compound  symmetry  functional  remark  result  observed
tetragonal SrC2  I4/mmm, #139  r²SCAN  -  unit-cell parameter a 4.100 angstrom  a = 4.11 Å
YbCd6  I23  r²SCAN+rVV10  -  unit-cell parameter a 15.476 angstrom  a = 15.638 Å (diffraction)
cubic Laves phase TaCo2  -  vdW-DF2  -  unit-cell parameter a 6.861 angstrom  a = 6.765 Å (MgCu2 type)
ZnSeO3  Pbca  vdW-DF2  -  unit-cell parameter a 6.472 angstrom; b 12.288 angstrom; lattice constant c 7.401 angstrom  a = 6.225, b = 11.976, c = 7.188 Å (diffraction, on the paper's own axes)
LiI  Fm-3m  rev-vdW-DF2  -  unit-cell parameter a 5.961 angstrom  a = 6.05 Å (rock-salt)
monoclinic TaNi3  -  vdW-DF-cx  -  unit-cell parameter a 4.492 angstrom; b 5.067 angstrom; lattice constant c 8.551 angstrom; interaxial angle β 100.82 °  a = 4.532, b = 5.125, c = 8.632 Å (quoted cell, on the paper's own axes)
Ag2CrO4  Pnma  r²SCAN  -  unit-cell parameter a 10.028 angstrom; b 6.942 angstrom; lattice constant c 5.510 angstrom  a = 10.065, b = 7.013, c = 5.538 Å (powder X-ray diffraction, on the paper's own axes)
Ga2Sn2S5  Pna21, #33  SCAN  -  unit-cell parameter a 12.527 angstrom; b 6.294 angstrom; lattice constant c 10.909 angstrom  a = 12.41, b = 6.22, c = 10.88 Å (diffraction, on the paper's own axes)
CdCl2-type FeCl2  -  vdW-DF2  -  unit-cell parameter a 3.658 angstrom; lattice constant c 17.827 angstrom  a = 3.593, c = 17.6 Å (CdCl2 type, 298 K)
Pb4FeSb6S14  P21/c  PBE+U  it relaxed far from the starting structure  unit-cell parameter a 4.083 angstrom; b 19.577 angstrom; lattice constant c 16.076 angstrom; interaxial angle β 93.42 °  -
Pb5S2I6  C2/m, #12  r²SCAN  -  unit-cell parameter a 14.741 angstrom; b 4.489 angstrom; lattice constant c 14.871 angstrom; interaxial angle β 98.46 °  a = 14.338, b = 4.437, c = 14.552 Å (single crystal, single-crystal X-ray diffraction, on the paper's own axes)
Rh2TiSn  I4/mmm, #139  DFT-LDA  -  unit-cell parameter a 4.048 angstrom; lattice constant c 7.268 angstrom  -
orthorhombic SiS2  Ibam  r²SCAN  -  unit-cell parameter a 5.785 angstrom; b 9.928 angstrom  a = 5.564 Å (structure determination, on the paper's own axes)
SrCd2Sb2  P-3m1  HSE06+D3  -  unit-cell parameter a 4.660 angstrom; lattice constant c 7.656 angstrom  a = 4.709, c = 7.822 Å (diffraction)
PbFeO(BO3)  Pnma, #62  HSE06+D3  -  unit-cell parameter a 7.026 angstrom; b 5.958 angstrom; lattice constant c 8.255 angstrom  a = 7.009, b = 5.941, c = 8.334 Å (293 K, diffraction, on the paper's own axes)
La10OSe14  I41/acd, #142  HSEsol  -  unit-cell parameter a 15.795 angstrom; lattice constant c 20.862 angstrom  a = 15.92, c = 21.065 Å (293 K, diffraction)
L12 PdAu3  -  GGA-PBEsol  -  unit-cell parameter a 4.028 angstrom  -
SbF3  Ama2, #40  LAK  -  unit-cell parameter a 7.336 angstrom; b 7.409 angstrom; lattice constant c 4.748 angstrom  a = 7.26, b = 7.46, c = 4.95 Å (diffraction, on the paper's own axes)
AlB2-type LuB2  P6/mmm  vdW-DF-cx  -  unit-cell parameter a 3.223 angstrom; lattice constant c 3.671 angstrom  a = 3.246, c = 3.704 Å (hexagonal)
Rb3Nb2AsSe11  Cc, #9  vdW-DF3-opt2  -  unit-cell parameter a 15.000 angstrom; b 13.185 angstrom; lattice constant c 9.965 angstrom; interaxial angle β 99.43 °  -
scheelite-type BaMoO4  I41/a  PBE0  -  unit-cell parameter a 5.620 angstrom; lattice constant c 12.788 angstrom  a = 5.584, c = 12.822 Å (scheelite, tetragonal, 300 K, powder XRD)
B1 AgBr  -  BLYP  -  unit-cell parameter a 6.008 angstrom  a = 5.774 Å (fcc)
tetragonal LaOCl  -  optB88-vdW  -  unit-cell parameter a 4.115 angstrom; lattice constant c 6.919 angstrom  a = 4.119, c = 6.883 Å
monoclinic WO3  P21/c, #14  BEEF-vdW  -  unit-cell parameter a 7.447 angstrom; b 7.718 angstrom; lattice constant c 10.872 angstrom; interaxial angle β 133.12 °  a = 7.297, b = 7.528, c = 7.68 Å (monoclinic, powder, P21/n setting, XRD Rietveld refinement, on the paper's own axes)